Calculated properties

Crystal, Symmetry, Theory, Result, experiment
CsAlSi3As4, "P2, no. 3", HSE06, theoretical minimum direct band gap 1.75 eV; theoretical SOC-corrected band gap 1.69 eV, -
AgGaTeSe, "I212121, no. 24", r2SCAN+rVV10, theoretical minimum direct band gap 0.78 eV, -
MgHfO3, R-3, HSE06, theoretical minimum direct band gap 6.78 eV; theoretical SOC-corrected band gap 6.72 eV, -
GaZrTaO6, "P321, no. 150", HSE06, theoretical minimum direct band gap 5.32 eV, -
KNaLa2V2O8, "P4/nmm, no. 129", HSE06, theoretical minimum direct band gap 3.05 eV, -
MoPO4, "Cmcm, no. 63", HSE06, theoretical minimum direct band gap 3.31 eV, -
Al2Ge2Te5, "P-3m1, no. 164", r2SCAN+D4, theoretical minimum direct band gap 1.10 eV, -
NiAl2O4, Imma, r2SCAN+U, theoretical minimum direct band gap 2.99 eV, -
HfGe4O10, "Pbcn, no. 60", HSE06, theoretical minimum direct band gap 4.23 eV, -
Cs2WO(O2)F4, "Cmc21, no. 36", HSE06, theoretical minimum direct band gap 4.94 eV; theoretical SOC-corrected band gap 4.89 eV, -
CuAlSeS, I212121, HSE06, theoretical minimum direct band gap 2.64 eV; crystal density 4.13 g/cc; energy relative to the most stable decomposition products 9 meV atom⁻¹, -
MgCdSn2As4, "I-4, no. 82", HSEsol, theoretical minimum direct band gap 0.82 eV; crystal density 5.14 g/cc; energy relative to the most stable decomposition products 0 meV atom⁻¹, -
dilanthanum trisulfide, "Pnma, no. 62", HSE06, theoretical minimum direct band gap 1.53 eV, "La2S3 (γ, Th3P4-defect structure, I-43d): optical gap = 2.8 eV"
Mg2Hf3Se8, "P213, no. 198", HSE06, theoretical minimum direct band gap 1.84 eV, -
BiAlO3, "R-3, no. 148", HSE06, theoretical minimum direct band gap 4.68 eV, -
RbBa2Sr2Ca2H5S4, "I4/mmm, no. 139", HSE06, theoretical minimum direct band gap 3.65 eV, -
CaCdO2, "R-3m, no. 166", HSE06, theoretical minimum direct band gap 3.92 eV; theoretical SOC-corrected band gap 3.35 eV; crystal density 5.75 g/cc; energy relative to the most stable decomposition products 2 meV atom⁻¹, "Cd0.5Ca0.5O (alloy, Fm-3m): optical gap = 2.83 eV"
calcite-type aluminium orthoborate, "R-3c, no. 167", HSE06, theoretical minimum direct band gap 8.08 eV, -
InTeS, "P21/c, no. 14", HSE06, theoretical minimum direct band gap 1.04 eV, -
CsLa2PS2, "R-3m, no. 166", HSE06, theoretical minimum direct band gap 1.53 eV; theoretical SOC-corrected band gap 1.16 eV, -
Mg10(CN2)9Cl2, P-3m1, HSE06, theoretical minimum direct band gap 5.49 eV, -
Cd2TeS, "P3m1, no. 156", r2SCANh, theoretical minimum direct band gap 0.99 eV; theoretical SOC-corrected band gap 0.72 eV; crystal density 5.33 g/cc; energy relative to the most stable decomposition products 55 meV atom⁻¹, -
CsThAgPo3, "P21/m, no. 11", HSE06, theoretical minimum direct band gap 1.22 eV; theoretical SOC-corrected band gap 0.72 eV, -
CaFeSiO5, "C2/c, no. 15", HSE06, theoretical minimum direct band gap 1.72 eV, -